Calculated properties

Experimentally, undoped Sr2TiO4 (K2MgF4-type layered perovskite, I4/mmm) has a band gap of 3.46 eV (powder, diffuse reflectance spectroscopy).
Q: What does DFT-r2SCAN give for Ce substituting for Ti in Ruddlesden-Popper Sr2TiO4 (space group I4/mmm) (1 in 5)?
A: The calculated widest gap in the density of states around EF is 2.711 eV and the calculated gap between the highest occupied and lowest unoccupied levels is 2.711 eV.

Task: estimate the DFT-HSE06 result for CaSn2 (space group R-3m).
Answer: E_form -0.47 eV/atom